Simulation summary

ZnAl2Se4, sheet by WC => near-Fermi-level density of states (DOS, window half-width ≈ 0.2 eV) 0.180 states/eV per atom
Ba<sub>2</sub>HfTiO<sub>6</sub> (space group P4/mmm), under 8 GPa by PET-OMat-S (machine-learned potential) => volume 13 Å^3/atom
TaNiSi<sub>4</sub> (space group R-3m) by DFT (r2SCAN) (remark: doubtful: it includes the strain energy of another functional's geometry) => E<sub>form</sub> -0.2 eV per atom
face-centered cubic copper by DFT-PBE => near-Fermi-level density of states (DOS, window half-width ≈ 0.2 eV) 0.306 states/eV per atom, mean magnitude of the group velocity on the Fermi surface 10.86 10⁵ m/s, Hill-averaged shear modulus G<sub>H</sub> 49.43 GPa, isotropic Young's modulus in the Voigt–Reuss–Hill (VRH) scheme 132.4 GPa, elastic stiffness c11 171.9 GPa, elastic stiffness c12 120.8 GPa [measured: shear modulus = 46 GPa (298 K, annealed), Young's modulus = 124 GPa (bulk), C11 = 168.3 GPa (single crystal, 298 K), C12 = 121.4 GPa (single crystal, 300 K)]
HfZr3O8 (space group Pmmm), on the lattice of HfTi3O8 by DFT-PBEsol => hole conductivity effective mass (directional harmonic mean) 1.805 m_e
TiIn (space group P4/mmm) by PET-OMat-S (machine-learned potential) => E<sub>form</sub> -0.2 eV per atom
GeSn3C6 (space group R3m) by DFT (LDA) => E<sub>form</sub> 1.0 eV per atom
Sr2ScNbO6 (space group I4/mmm) by SevenNet-l3i5+D3(BJ) (machine-learned potential) => volume 14 Å^3/atom
Ge<sub>3</sub>Si<sub>7</sub> (space group Imm2) by DFT (r2SCAN) => longest Ge–X distance (X = first-shell neighbor) 2.406 Å
Zn5SSe3Te (space group Imm2) by mBJ (remark: doubtful) => hole conductivity effective mass (directional harmonic mean) 0.600 m_e
BAl<sub>2</sub>AsSb<sub>2</sub> (space group P3m1) by PET-OMAD-S (machine-learned potential) => elastic stiffness c44 30.20 GPa, Poisson's ratio from the Hill-averaged bulk and shear moduli 0.277, empirically estimated Vickers hardness 5.204 GPa, aggregate compressional wave velocity V<sub>P</sub> 4.938 km/s, polycrystalline shear wave velocity 2.743 km/s, Debye temperature Θ<sub>D</sub> from the average sound velocity 319.1 K
SbFeO3 (space group R3c) by DFT-PBEsol (remark: doubtful) => hole conductivity effective mass (directional harmonic mean) 4.251 m_e
CsCuO<sub>2</sub> (space group Cmcm) by DFT (r2SCAN) (remark: doubtful) => hole conductivity effective mass (directional harmonic mean) 3.764 m_e
PtPd<sub>4</sub>CoSi<sub>3</sub> (space group Pm) by DFT (r2SCAN) => magnetic moment 0.2 μB/atom
21R-silicon carbide, under biaxial strain of +1.6% in the (0001) plane, other dimensions fixed by Vashishta (force field) => elastic strain energy 8.465 meV/atom, average of the two in-plane principal stresses (tension taken as positive) 7.777 GPa
SiGe (space group Pmma) by Tersoff (force field) => volume 21 Å^3/atom
AuSn<sub>8</sub>Sb (space group C222), under biaxial strain of +2.25% in the (001) plane, other dimensions fixed by DFT-PBE => theoretical bandgap 0.0 eV
ZrSi<sub>3</sub>C<sub>2</sub>Ge<sub>2</sub> (space group Pm) by DFT-PBE => volume 15 Å^3/atom
TaCu (space group R-3m) by DFT (r2SCAN) => near-Fermi-level density of states (DOS, window half-width ≈ 0.2 eV) 0.711 states/eV per atom, mean magnitude of the group velocity on the Fermi surface 5.613 10⁵ m/s
hunchunite (Au<sub>2</sub>Pb) by DFT (r2SCAN) => volume 22 Å^3/atom [measured: volume = 20.75 Å³/atom (diffraction)]
8H-ZnS (space group P63mc) by DFT-PBE => volume 20 Å^3/atom [measured: volume = 19.71 Å³/atom (8-layer polytype, diffraction)]
orthorhombic strontium hydride, under biaxial strain of -3.6% in the (001) plane, other dimensions fixed by TPSS => electron band mass 0.58 m_e
Ag<sub>2</sub>NiSn (space group Fm-3m) by DFT-PBEsol => mass per unit volume 10.05 g/cm^3, average nearest-neighbor distance 2.763 Å, unit-cell parameter a 6.381 Å, mean distance d<sub>avg</sub> of the 8 nearest atoms from the Ag site 2.763 Å
Ru<sub>5</sub>Pt (space group P-6m2) by PET-OMAD-S (machine-learned potential) (remark: without LO-TO splitting) => ω<sub>max</sub>(Γ) 264 cm⁻¹